Simulation summary

[HLE16] lanthanum nickel platinum oxide (La2NiPtO6) in C2/m, uud spin arrangement: largest on-site spin moment = 1.388 Bohr magnetons
[vdW-DF2] ilmenite TiNiO3, uniaxial strain ε = -2% along [0001]: largest on-site spin moment = 1.528 Bohr magnetons [experiment: unstrained TiNiO3 (R-3): ordered moment 2.25 μB (powder, for Ni, neutron diffraction)]
[DFT-PBEsol] cesium lithium iron sulfide (CsLiFeS2) in Cmme, 120° spin-spiral state: largest on-site spin moment = 2.870 Bohr magnetons
[DFT-HSE06] chromium silver selenide (CrAg3Se4) in P-43m: largest on-site spin moment = 2.597 Bohr magnetons
[DFT-HSE06] FeAu2GeSe4 in Pmn21 (remark: not the ground state): largest on-site spin moment = 3.424 Bohr magnetons
[DFT (LDA)] iron tin germanide (Fe3Sn2Ge) in P6/mmm, 120° magnetic order: largest on-site spin moment = 1.385 Bohr magnetons, energy referenced to the calculation started from parallel spins = 163.8 meV per Fe atom
[DFT-PBEsol] Pu-In compound PuIn2 in Fd-3m: largest on-site spin moment = 5.429 Bohr magnetons, ν (Hill average) = 0.297, polycrystalline longitudinal sound velocity = 3.119 km/s, polycrystalline transverse sound velocity = 1.674 km/s, θD from the mean sound velocity = 191.6 K
[DFT-HSE06] gadolinium niobium oxide (Gd3NbO7) in C2221, pressurized to 5 GPa: largest on-site spin moment = 6.841 Bohr magnetons
[HISS] AgNi2IO6 in R3, +2% biaxial strain in the (0001) plane (remark: not the ground state): largest on-site spin moment = 1.805 Bohr magnetons, strain-induced change in total energy = 8.014 meV per atom, half-trace of the in-plane stress tensor (compression negative) = 5.507 GPa
[DFT (LDA)] iron boride (FeB) in Pnma, up-up-down-down antiferromagnetic order: largest on-site spin moment = 0.008 Bohr magnetons [experiment: FeB (Pnma): ordered moment 1.1 μB (for Fe, 4 K, magnetisation)]
[DFT-PBEsol] PrSCl in P4/nmm, +3.6% [110]/[001] shear strain: largest on-site spin moment = 1.923 Bohr magnetons, shear stress τ = 1.245 GPa
[BLYP] manganese cobalt fluoride (MnCoF6) in R-3 (remark: not the ground state): largest on-site spin moment = 2.690 Bohr magnetons
[HSE12s] FeCo2PtN in P4/mmm, at 12 GPa: largest on-site spin moment = 3.433 Bohr magnetons
[OFR2] MoRb2OCl5 in I4mm, (110)-plane biaxial strain: +2%, cell clamped out of plane: largest on-site spin moment = 0.833 Bohr magnetons
[PBE0] CrTlO2Cl2 in Pmm2, antiferromagnetic order between adjacent (010) planes: largest on-site spin moment = 2.652 Bohr magnetons
[PBEsol+SOC] Mn-Co-Al compound MnCo2Al in P4/mmm: largest on-site spin moment = 2.816 Bohr magnetons, maximum absolute m_orb over all atomic sites = 0.021 Bohr magnetons
[MS1] gadolinium potassium sulfide (GdKS2) in R-3m: largest on-site spin moment = 6.837 Bohr magnetons
[PBE0] manganese iron tin fluoride (Mn3FeSn2F12) in C2: largest on-site spin moment = 4.428 Bohr magnetons
[DFT (LDA)] C6H15Cl3CuN2O in Pna21 (remark: doubtful: the run may have ended in a false, metastable or unconverged electronic or spin state): largest on-site spin moment = 0.000 Bohr magnetons
[DFT (LDA)] Mn4MgSeTe4 in R3m: largest on-site spin moment = 4.722 Bohr magnetons
[DFT-PBEsol] AgEuTeF in P4/nmm, uniaxial strain ε = -3% along [110]: largest on-site spin moment = 6.632 Bohr magnetons, strain-induced change in total energy = 4.183 meV per atom, uniaxial stress (tension positive) = -2.111 GPa
[DFT-HSE06] rubidium manganese oxide (Rb3MnO4) in I-42m: largest on-site spin moment = 1.798 Bohr magnetons
[DFT-HSE06] barium manganese oxide (Ba3Mn2O5) in Immm, at the lattice parameters of Ba3Cu2O5: largest on-site spin moment = 3.588 Bohr magnetons
[r²SCAN+rVV10] C14H24N2NiO15P4 in C2/c, (001) plane strained biaxially by +2%: largest on-site spin moment = 1.686 Bohr magnetons
[B3PW91] CuS2O7 in P-1, pressurized to 9 GPa: largest on-site spin moment = 0.794 Bohr magnetons
[PBEsol+U] copper manganese indium telluride (CuMn2InTe4) in I-42m: largest on-site spin moment = 4.515 Bohr magnetons
[WC] Lu3FeO6 in Cmc21: largest on-site spin moment = 3.721 Bohr magnetons
[DFT-PBEsol] lanthanum iron aluminum oxide (La2FeAlO6) in C2/m, (001)-plane biaxial strain: +3%, cell clamped out of plane: largest on-site spin moment = 3.964 Bohr magnetons, strain-induced change in total energy = 24.68 meV per atom, half-trace of the in-plane stress tensor (compression negative) = 11.10 GPa
[r²SCAN+D3(BJ)] C6H8Cl6Cu2N4 in P-1, (001) plane strained biaxially by -1.6% (remark: not the ground state): largest on-site spin moment = 0.580 Bohr magnetons, strain-induced change in total energy = 0.902 meV per atom, half-trace of the in-plane stress tensor (compression negative) = -0.733 GPa
[r²SCAN+SOC] lead iron tantalum oxide (Pb2FeTaO6) in P4/mmm (remark: not the ground state; doubtful: the k-mesh, or the interpolation on it, may be too coarse): largest on-site spin moment = 4.104 Bohr magnetons [experiment: Pb2FeTaO6 (alloy, R3m): ordered moment 3.08 μB (for Fe, 10 K, neutron powder diffraction)]
[PBEsol+SOC] cesium dysprosium oxide (CsDyO2) in R-3m, at the lattice parameters of RbDyO2: largest on-site spin moment = 4.731 Bohr magnetons
[EV93] strontium uranium nickel oxide (Sr2UNiO6) in Fm-3m: largest on-site spin moment = 1.494 Bohr magnetons